{"formula": "AlBN₂", "sg": "C2/m, #12", "xc": "rev-vdW-DF2", "volume [Å³/atom]": 11}
{"formula": "AlB2-type HfB₂", "xc": "rSCAN", "volume [Å³/atom]": 10, "experiment": "volume 9.90 Å³/atom (diffraction)"}
{"formula": "intermetallic TaCoAl₁₀", "sg": "R-3, #148", "case": "(0001) plane strained biaxially by -1.6%", "xc": "EAM (force field)", "remark": "doubtful: it relaxed to a cell whose proportions differ from the given one's by over 8%", "volume [Å³/atom]": 16}
{"formula": "ordered Sn₀.₃₇₅Si₀.₆₂₅", "sg": "P-43m, #215", "case": "pressure: 2 GPa", "xc": "SevenNet-0 (machine-learned potential)", "volume [Å³/atom]": 25}
{"formula": "Mo2Si5C7", "sg": "R3m", "case": "+3% biaxial strain in the (0001) plane", "xc": "PET-OMAD-S (machine-learned potential)", "volume [Å³/atom]": 11}
{"formula": "Au₈O₃S", "sg": "P-42m, #111", "case": "(001) plane strained biaxially by -0.8%", "xc": "PET-OMat-S (machine-learned potential)", "volume [Å³/atom]": 20}
{"formula": "intermetallic Au₃Cu₅Sn₈", "sg": "Pm, #6", "case": "+3% uniaxial deformation along [001]", "xc": "DFT-PBEsol", "volume [Å³/atom]": 20}
{"formula": "alpha-GeTe", "sg": "R3m, #160", "case": "(0001) plane strained biaxially by +1.5%", "xc": "MACE-MPA-0 (machine-learned potential)", "volume [Å³/atom]": 29, "experiment": "unstrained GeTe (Fm-3m): volume 27.16 Å³/atom (diffraction)"}
{"formula": "α-LiBO₂", "case": "-1.5% uniaxial deformation along [001]", "xc": "revTPSS", "volume [Å³/atom]": 9, "experiment": "unstrained LiBO2 (P21/c): volume 9.26 Å³/atom (diffraction)"}
{"formula": "pyrite-type PdS₂", "xc": "optB88-vdW", "volume [Å³/atom]": 18, "experiment": "PdS2 (Pbca): volume 18.99 Å³/atom (diffraction)"}
{"formula": "TiReS4", "sg": "P-6m2", "case": "at 1.5 GPa", "xc": "rev-vdW-DF2", "volume [Å³/atom]": 18}
{"formula": "2H-AgCoO2", "sg": "P63/mmc", "case": "+2.25% biaxial strain in the (0001) plane", "xc": "DFT-r2SCAN", "volume [Å³/atom]": 11}
{"formula": "TaNbVN3", "sg": "P3m1", "case": "+3.6% biaxial strain in the (0001) plane", "xc": "SevenNet-0 (machine-learned potential)", "volume [Å³/atom]": 11}
{"formula": "Ga₃AlAs₂Sb₂", "sg": "R3m, #160", "xc": "MACE-MPA-0 (machine-learned potential)", "volume [Å³/atom]": 27}
{"formula": "Ge2HfTiO6", "sg": "P4/mmm", "xc": "DFT-PBE", "volume [Å³/atom]": 13}
{"formula": "ordered PbSi₀.₅Ge₁.₅", "sg": "P3m1, #156", "xc": "PET-OMat-S (machine-learned potential)", "volume [Å³/atom]": 29}